Calculated properties

At the r2SCAN+D3(BJ) level, AlBiS6Sb2 in R3m, no. 160 shows a lowest ω_opt(Γ) (< 0 if imaginary) of 19.05 1/cm.
Experiment gives YPd2Sn (Fm-3m) at ambient pressure an electron–phonon coupling constant of 0.7 (polycrystal, by McMillan's formula, inverted McMillan formula from Tc and the Debye temperature). At the r2SCAN level, YPd2Sn in Fm-3m (at 5 GPa) shows a lowest ω_opt(Γ) (< 0 if imaginary) of 74.10 1/cm, an electron-phonon mass enhancement parameter λ of 1.292 and an electron mean free path at 300 K of 2.778 nm.
At the PBEsol level, InIrZnZr in F-43m, no. 216 (-1% uniaxial strain along [110]) shows a lowest ω_opt(Γ) (< 0 if imaginary) of 99.40 1/cm.
At the HSE06 level, F6HgSi in R-3, no. 148 shows a lowest ω_opt(Γ) (< 0 if imaginary) of 90.24 1/cm.
According to r2SCAN, BCLa2Rh6 in Fm-3m, no. 225 (on the lattice of Sm2Rh6BC) has a lowest ω_opt(Γ) (< 0 if imaginary) of 79.07 1/cm.
At the PBEsol level, ordered Cs1.5Rb0.5NaP in P3m1, no. 156 shows a lowest ω_opt(Γ) (< 0 if imaginary) of 30.10 1/cm.
According to PBEsol, AgAl4Y in Immm, no. 71 has a lowest ω_opt(Γ) (< 0 if imaginary) of -51.91 1/cm.
At the PET-MAD-S 1.6 (machine-learned potential) level, W5MoSi2 in P-4m2 shows a lowest ω_opt(Γ) (< 0 if imaginary) of 115.9 1/cm.
According to PET-OMat-S (machine-learned potential), MgPb2S5Sn2 in R3m, no. 160 has a lowest ω_opt(Γ) (< 0 if imaginary) of 32.62 1/cm.
At the PBEsol level, ordered Hf0.5Zr0.5GeO4 in Cmmm, no. 65 shows a lowest ω_opt(Γ) (< 0 if imaginary) of 65.11 1/cm, a direction-averaged optical dielectric constant of 4.866 and a zero-frequency electronic refractive index (directional average) of 2.206.
According to PBEsol, CuZn2As2O8 in P-1 has a lowest ω_opt(Γ) (< 0 if imaginary) of 89.84 1/cm.
At the PBEsol level, B2CoFe3 in Fmm2, no. 42 shows a lowest ω_opt(Γ) (< 0 if imaginary) of 188.9 1/cm.
At the r2SCAN level, BeCdHgSe3 in Cm shows a lowest ω_opt(Γ) (< 0 if imaginary) of 29.54 1/cm, a Tr(κ_L)/3 at 300 K of 1.758 W m⁻¹ K⁻¹ and an isotopically pure lattice thermal conductivity κ_pure at 300 K, averaged over x, y and z of 1.772 W m⁻¹ K⁻¹.
At the PET-OMat-S (machine-learned potential) level, Al2Ga4P5Sb in P3m1, no. 156 (on the lattice of Ga4Al2As5Sb) shows a lowest ω_opt(Γ) (< 0 if imaginary) of 42.57 1/cm.
At the PET-MAD-S 1.6 (machine-learned potential) level, VSi2 in P6222 (on the lattice of HfSi2) shows a lowest ω_opt(Γ) (< 0 if imaginary) of 171.0 1/cm.
At the r2SCAN level, ordered VCoSi0.25Ge0.75 in P-43m, no. 215 (at 4 GPa) shows a lowest ω_opt(Γ) (< 0 if imaginary) of 157.6 1/cm.
At the r2SCAN level, As2BrHSr4 in R-3m, no. 166 shows a lowest ω_opt(Γ) (< 0 if imaginary) of 38.33 1/cm, a direction-averaged optical dielectric constant of 5.478 and a zero-frequency electronic refractive index (directional average) of 2.341.
At the r2SCAN level, CoPt8 in I4/mmm, no. 139 shows a lowest ω_opt(Γ) (< 0 if imaginary) of 92.60 1/cm.
At the MACE-MPA-0 (machine-learned potential) level, AlRh2Ti in Fm-3m, no. 225 shows a lowest ω_opt(Γ) (< 0 if imaginary) of 167.6 1/cm.
At the HSE06 level, CGe3 in P63mc, no. 186 shows a lowest ω_opt(Γ) (< 0 if imaginary) of 56.68 1/cm.
According to PBEsol, CoSiSn in P21/m, no. 11 has a lowest ω_opt(Γ) (< 0 if imaginary) of 96.52 1/cm.
According to PBEsol, ordered PbZnS1.5Te0.5 in R3m, no. 160 (on the lattice of Cd2Zn2S3Te) has a lowest ω_opt(Γ) (< 0 if imaginary) of -48.30 1/cm.
At the PBEsol level, Ag3Pd in Pm-3m, no. 221 shows a lowest ω_opt(Γ) (< 0 if imaginary) of 124.3 1/cm.
According to r2SCAN+D3(BJ), BHS in P21/m, no. 11 (on the lattice of BSF) has a lowest ω_opt(Γ) (< 0 if imaginary) of 75.08 1/cm.
According to PBEsol, NaAlSe2 in C2 (+2.4% uniaxial strain along [010], other dimensions held) has a lowest ω_opt(Γ) (< 0 if imaginary) of 48.31 1/cm, a direction-averaged optical dielectric constant of 2.986 and a zero-frequency electronic refractive index (directional average) of 1.728.
According to SG4, ordered In0.5Al0.5P0.5Sb0.5 in P-4m2, no. 115 has a lowest ω_opt(Γ) (< 0 if imaginary) of 44.93 1/cm.
At the r2SCAN level, AsGa2InN2 in P3m1, no. 156 (at 10 GPa) shows a lowest ω_opt(Γ) (< 0 if imaginary) of 52.76 1/cm.
According to PET-OMAD-S (machine-learned potential), AsBiCa2Cu2 in P-6m2, no. 187 has a lowest ω_opt(Γ) (< 0 if imaginary) of -32.83 1/cm.
At the PBEsol level, Si3C in Imm2 shows a lowest ω_opt(Γ) (< 0 if imaginary) of 61.37 1/cm.
According to r2SCAN, LaNbS4 in P2/c has a lowest ω_opt(Γ) (< 0 if imaginary) of 70.05 1/cm, a direction-averaged optical dielectric constant of 8.958 and a zero-frequency electronic refractive index (directional average) of 2.993.
According to sX-LDA, CuAu-ordered AlCuSe2 (+1.6% uniaxial strain along [110]) has a lowest ω_opt(Γ) (< 0 if imaginary) of 77.09 1/cm.
At the PBEsol level, ordered Mg0.75Zn0.25Te in P-43m, no. 215 (+1.5% biaxial strain in the (111) plane) shows a lowest ω_opt(Γ) (< 0 if imaginary) of 52.62 1/cm, a direction-averaged optical dielectric constant of 6.357, a zero-frequency electronic refractive index (directional average) of 2.521 and a birefringence Δn (n_e − n_o) of -0.010.